{"formula": "Ag2HgSnS4", "sg": "I-42m", "xc": "r2SCAN+rVV10", "magnitude of CQ(S) [MHz]": 17.5, "highest ν_NQR(S) [MHz]": 9.68}
{"formula": "MgHfAgIn intermetallic", "sg": "P4mm", "xc": "DFT-r2SCAN", "magnitude of CQ(In) [MHz]": 119, "highest ν_NQR(In) [MHz]": 19.8}
{"formula": "Zr5Ga2Bi2 intermetallic", "sg": "Cmce", "xc": "DFT-r2SCAN", "magnitude of CQ(Bi) [MHz]": 174, "highest ν_NQR(Bi) [MHz]": 28.4}
{"formula": "Tl2Ac2HfS6 (thallium actinium hafnium sulfide)", "sg": "C2/m", "xc": "r2SCAN+rVV10", "magnitude of CQ(Hf) [MHz]": 33.0, "highest ν_NQR(Hf) [MHz]": 7.02}
{"formula": "CsMgGaF6", "sg": "Imma", "xc": "DFT-r2SCAN", "magnitude of CQ(Mg) [MHz]": 6.67, "highest ν_NQR(Mg) [MHz]": 2.00, "main component Vzz of the EFG tensor at Ga [×10²¹ V/m²]": 4.99, "electric field gradient asymmetry η at the gallium nucleus": 0.07, "magnitude of CQ(Ga) [MHz]": 20.6, "highest ν_NQR(Ga) [MHz]": 10.3}
{"formula": "Ca2LaCu2Zn2Si4", "sg": "Immm", "xc": "DFT-r2SCAN", "magnitude of CQ(La) [MHz]": 27.6, "highest ν_NQR(La) [MHz]": 5.67, "main component Vzz of the EFG tensor at Cu [×10²¹ V/m²]": 7.44, "electric field gradient asymmetry η at the copper nucleus": 0.07, "magnitude of CQ(Cu) [MHz]": 39.6, "highest ν_NQR(Cu) [MHz]": 19.8}
{"formula": "Sc5CoPd2 intermetallic", "sg": "Pbam", "xc": "DFT-r2SCAN", "magnitude of CQ(Pd) [MHz]": 75.2, "highest ν_NQR(Pd) [MHz]": 20.9}
{"formula": "MgCuZn11 intermetallic", "sg": "C2/m", "xc": "DFT-r2SCAN", "magnitude of CQ(Cu) [MHz]": 4.88, "highest ν_NQR(Cu) [MHz]": 2.44}
{"formula": "cubic sodium chlorate", "xc": "DFT-r2SCAN", "magnitude of CQ(Cl) [MHz]": 58.5, "highest ν_NQR(Cl) [MHz]": 29.3, "main component Vzz of the EFG tensor at O [×10²¹ V/m²]": 18.8, "electric field gradient asymmetry η at the oxygen nucleus": 0.04, "magnitude of CQ(O) [MHz]": 11.7, "highest ν_NQR(O) [MHz]": 3.50, "experiment": "quadrupole coupling = 61.7 MHz (for Cl, for ³⁵Cl, extrapolated to 0 K, by nuclear quadrupole resonance)"}
{"formula": "SrMgIn3 intermetallic", "sg": "I-4m2", "xc": "DFT-r2SCAN", "magnitude of CQ(Mg) [MHz]": 5.40, "highest ν_NQR(Mg) [MHz]": 1.62}
{"formula": "EuAlH5", "sg": "P212121", "xc": "DFT-r2SCAN", "magnitude of CQ(Al) [MHz]": 6.92, "highest ν_NQR(Al) [MHz]": 2.00}
{"formula": "CoNiGa2 intermetallic", "sg": "P4/mmm", "xc": "DFT-r2SCAN", "magnitude of CQ(Ni) [MHz]": 2.46, "highest ν_NQR(Ni) [MHz]": 1.23, "main component Vzz of the EFG tensor at Ga [×10²¹ V/m²]": 0.50, "electric field gradient asymmetry η at the gallium nucleus": 0.00, "magnitude of CQ(Ga) [MHz]": 2.06, "highest ν_NQR(Ga) [MHz]": 1.03}
{"formula": "Rb2CuVS4", "sg": "Fddd", "xc": "r2SCAN+rVV10", "magnitude of CQ(Cu) [MHz]": 8.31, "highest ν_NQR(Cu) [MHz]": 4.30, "main component Vzz of the EFG tensor at V [×10²¹ V/m²]": 1.09, "electric field gradient asymmetry η at the vanadium nucleus": 0.88, "magnitude of CQ(V) [MHz]": 1.37, "highest ν_NQR(V) [MHz]": 0.270}
{"formula": "CaY2ZrN4 (calcium yttrium zirconium nitride)", "sg": "P2/m", "xc": "DFT-r2SCAN", "magnitude of CQ(Zr) [MHz]": 31.0, "highest ν_NQR(Zr) [MHz]": 9.21}
{"formula": "RbAgReBr6 (rubidium silver rhenium bromide)", "sg": "P-31c", "xc": "r2SCAN+rVV10", "magnitude of CQ(Br) [MHz]": 238, "highest ν_NQR(Br) [MHz]": 121}
{"formula": "La2MnN3 (lanthanum manganese nitride)", "sg": "Immm", "xc": "DFT-r2SCAN", "magnitude of CQ(Mn) [MHz]": 110, "highest ν_NQR(Mn) [MHz]": 33.1}